Computed values

CoMn5 (Cmmm) | r2SCAN | magnetization M: 0.00 Bohr magnetons per atom
delafossite GaCuO2 | r2SCAN+U+rVV10 | enthalpy of formation: -1.61 eV/atom
Cs2TeO4 (Pnma), (0 1 3) face | r2SCAN | surface formation energy: 0.22 J/m2
InNa5Cl8 (Cmmm) | r2SCAN | V/N: 25.2 Å3/atom
Zn3O(SO4)2 (P21/m) | r2SCAN | V/N: 12.3 Å3/atom; vs measured: volume = 12.29 Å³/atom (diffraction)
Ga4Ti2Dy (I4/mmm) | r2SCAN (remark: 4f levels left out) | computed band gap: 0.00 eV
Ni7GdO12 (Im-3) | r2SCAN (remark: the magnetic order is undecided) | maximum local magnetic moment: 6.92 μB | volume magnetization μ_0M: 0.00 T | Fermi-level spin polarization magnitude: 91 % | energy of the lowest non-ferromagnetic order relative to the ferromagnetic state: 0.0 meV per magnetic atom
Fe5Co3 (Im-3m) | r2SCAN | incompressibility: 207 GPa
CrVO4-type InPO4 | AFQMC on cohesion (with the RPA's size correction) | AFQMC cohesive energy: 5.11 eV/atom | relative correlation contribution to the cohesive energy: 39.1 %
CuCo2Fe8 (C2/m), (4 0 -1) face | r2SCAN | surface formation energy: 2.59 J/m2
ordered K1.5Na0.5RuO4 (P-3m1) | HSE06 | computed band gap: 2.55 eV
BiTa2O6F (Imma), (011) surface | r2SCAN | surface formation energy: 0.68 J/m2
orthorhombic SiSe2 (Ibam) | evGW0 | computed band gap: 3.39 eV; vs measured: SiSe2 (phase not stated): band gap = 2.4 eV
VMgO3 (Cmcm) | HSE06 (remark: the magnetic order is undecided) | maximum local magnetic moment: 0.71 μB | volume magnetization μ_0M: 0.00 T | energy of the lowest non-ferromagnetic order relative to the ferromagnetic state: -1 meV per magnetic atom
Ag2GeS3 (Cmc21) | HSE06 | computed minimum direct band gap: 1.83 eV; vs measured: smallest direct gap = 2.13 eV (powder, UV-vis diffuse reflectance)
ZnInAlO4 (Cmcm) | r2SCAN | magnetization M: 0.00 Bohr magnetons per atom
MoTa (Pm-3m), u: 3.0, double counting: fixed, bands: r2scan, kelvin: 600 | r2SCAN+DMFT at 600 K with U = 3 eV and a fixed double counting | magnetic-ion character at the poorer band edge in DMFT, set to 0 if gapless or if a wide band determines the gap: 0.00 %
HfScSi2 (P21/m), (1 1 0) face | r2SCAN | surface formation energy: 1.61 J/m2
InCuSiTe4 (I-4) | r2SCAN+rVV10 | incompressibility: 34 GPa
Nb3N2 (R-3c), (11-23) face | r2SCAN | vacuum work function: 3.94 eV
K2Cu(C2O4)2·4H2O (P21/c) | r2SCAN+rVV10 | incompressibility: 26 GPa
TaFeAs (Pnma) | r2SCAN | magnetization M: 0.00 Bohr magnetons per atom
InCa2SbN4 (Pmn21) | r2SCAN | density ρ: 4.67 g cm⁻³ | signed distance to the hull of all other phases (positive above): 105 meV/atom | E_coh per atom: 4.03 eV/atom
BaB2S4 (Cc) | r2SCAN | V/N: 21.6 Å3/atom; vs measured: volume = 20.99 Å³/atom (diffraction)